Q: What does optB86b-vdW give for Sc4ZrAg(1 0 1) [P4/mmm] (9.3 Å thick)?
A: The E_vac − EF is 3.42 eV.

Q: What does PBEsol give for CrBO4(1 0 0) [I-4] (4.6 Å thick)?
A: The EA is 6.26 eV.

Task: estimate the r2SCAN result for β-MoGe2(1 0 0) (6.6 Å thick).
Answer: electronic DOS in a window of about ±0.2 eV centered on the Fermi energy 0.743 states/eV per atom

Task: estimate the HSE06 result for a cobalt-on-copper substitution (12-fold site) in Ag5Cu3 [C2/m] (1 of 9 replaced) (remark: doubtful).
Answer: electronic DOS in a window of about ±0.4 eV centered on the Fermi energy 0.218 states/eV per atom

Task: estimate the HSE06 result for a neutral vacant carbon site (site 1 of 4) in ZrNb4CrC6 [P2/m] (cell size N_atoms = 24) (remark: not the ground state).
Answer: electronic DOS in a window of about ±0.4 eV centered on the Fermi energy 0.244 states/eV per atom and electron spin polarization in an energy window around EF -1.97 %

Q: What does optB88-vdW give for a neutral aluminum antisite on the palladium site in Ca3Pd4Al4 [I-42m] (pure-element reservoirs, 33-atom supercell) (remark: doubtful: it includes the strain energy of another functional's geometry)?
A: The formation enthalpy is 1.30 eV.

Q: What does LDA give for a bismuth-on-antimony substitution in MgCuSb [Cmc21] (1 of 8 replaced) (remark: doubtful: it includes the strain energy of another functional's geometry)?
A: The substitution energy is 0.56 eV.

Task: estimate the r2SCAN result for a palladium-on-gold substitution in ZrAu2 [I4/mmm] (1 of 18 replaced).
Answer: substitution energy -0.66 eV

Q: What does LDA give for a neutral sulfur antisite on the selenium site in MgZn2S2Se [Cm] (pure-element reservoirs, 36-atom supercell) (remark: doubtful: it includes the strain energy of another functional's geometry)?
A: The formation enthalpy is -0.43 eV.

Task: estimate the vdW-DF-cx result for the (100) surface of Ru3CoAl4 [I4/mmm] (4.2 Å film) (remark: doubtful: it includes the strain energy of another functional's geometry).
Answer: surface energy per unit area 2.86 J/m^2

Task: estimate the HSE06 result for Sc2Se3 [C2/c].
Answer: computed largest energy gap near the Fermi level 1.377 eV and computed E_gap (HOMO-LUMO) 1.377 eV
Experiment gives Sc2Se3 (Fddd) a band gap of 2.13 eV.

Task: estimate the PBEsol result for a neutral Cu-on-Ga antisite in CuGaSn2O6 [R3] (40-atom cell, from the pure elements) (remark: doubtful: a missing or small moment may come from starting with too little spin, or none).
Answer: formation enthalpy 3.08 eV

Task: estimate the PBEsol result for a neutral mercury antisite on the zinc site (site 3 of 3) in CdHg3Zn3Te7 [R3m] (pure-element reservoirs, 42-atom supercell) (remark: doubtful: it includes the strain energy of another functional's geometry).
Answer: formation enthalpy 0.42 eV

Q: What does PBEsol give for ScHf4N4 [I4/m]?
A: The electronic DOS in a window of about ±0.4 eV centered on the Fermi energy is 0.337 states/eV per atom.

Task: estimate the HSE06 result for VIr8Ni2(1 0 0) [C2/m] (19.5 Å thick).
Answer: computed band gap 0.00 eV

Q: What does LDA give for MgHg2Se3 [Imm2] (remark: doubtful: it includes the strain energy of another functional's geometry)?
A: The formation enthalpy is -0.50 eV per atom.

Task: estimate the TM result for an antimony-on-tantalum substitution in TaSn3S7Se [P3m1] (1 of 4 replaced) (remark: doubtful: it includes the strain energy of another functional's geometry).
Answer: substitution energy 1.52 eV

Task: estimate the r2SCAN result for a neutral niobium antisite on the titanium site (site 1 of 3) in ZrTi3NbN5 [R3m] (pure-element reservoirs, 40-atom supercell) (remark: doubtful: the cells may differ in a second way, such as a distortion that only some of them made, so their differences needn't come from the stated change).
Answer: formation enthalpy 1.47 eV

Task: estimate the PBEsol result for PuCl3 [P63/m].
Answer: cell volume per atom 23.9 Å³/atom
As measured, it has a volume of 24.99 Å³/atom (diffraction).

Task: estimate the MACE-MPA-0 (machine-learned potential) result for Sr2RhZn [R3m].
Answer: cell volume per atom 32.9 Å³/atom

Task: estimate the TM result for Mg4RhNi(1 1 0) [P4/mmm] (11.0 Å thick).
Answer: electronic DOS in a window of about ±0.2 eV centered on the Fermi energy 0.473 states/eV per atom

Q: What does optB86b-vdW give for a neutral vacant zirconium site (site 2 of 2) in Zr3WN6 [Cmc21] (cell size N_atoms = 40)?
A: The computed largest energy gap near the Fermi level is 0.664 eV and the computed E_gap (HOMO-LUMO) is 0.664 eV.

Q: What does PBEsol give for chalcopyrite CuGaSe2(1 1 0) (5.9 Å thick)?
A: The surface energy per unit area is 0.40 J/m^2.

Q: What does BEEF-vdW give for TiPd2In(10-10) [P63/mmc] (11.4 Å thick)?
A: The electronic DOS in a window of about ±0.2 eV centered on the Fermi energy is 0.782 states/eV per atom.

Q: What does MS1 give for a neutral vacant cesium site in CsH6AsC2Se2 [C2/c] (pure-element reservoirs, 48-atom supercell) (remark: doubtful: it includes the strain energy of another functional's geometry)?
A: The formation enthalpy is 4.04 eV.

Q: What does HSE12s+SOC give for Y2SnTe4(0 0 1) [C2/m] (6.8 Å thick)?
A: The E_vac − EF is 5.46 eV.

Q: What does PBEsol give for a slab model of the (100) surface of ScPd5Ag2 (~8 Å slab cut parallel to {110} of the tetragonal parent structure, with Cu occupying the outermost Ag sites)?
A: The electronic DOS in a window of about ±0.2 eV centered on the Fermi energy is 0.612 states/eV per atom.

Task: estimate the BEEF-vdW result for HT-TiPtGe [Pnma].
Answer: electronic DOS in a window of about ±0.4 eV centered on the Fermi energy 0.484 states/eV per atom

Task: estimate the PET-OMat-S (machine-learned potential) result for the neutral hafnium self-interstitial in HfZrVS6 [R3] (pure-element reservoirs, 36-atom supercell) (remark: doubtful: it includes the strain energy of another functional's geometry).
Answer: formation enthalpy -3.88 eV

Task: estimate the PBEsol+DMFT result for a platinum-on-nickel substitution in wolframite NiWO4 (1 of 4 replaced).
Answer: largest local d moment surviving at long times in the paramagnet 1.826 Bohr magnetons and largest unscreened (instantaneous) d-shell local moment 1.883 Bohr magnetons

Task: estimate the PBEsol result for the (010) surface of Sc6Se5 [C2/m] (11.3 Å film).
Answer: E_vac − EF 3.47 eV

Task: estimate the HSE06 result for Nb9SeS8 [Cc] (middle pair) (remark: doubtful: it includes the strain energy of another functional's geometry).
Answer: pair binding energy (negative = bound) 0.032 eV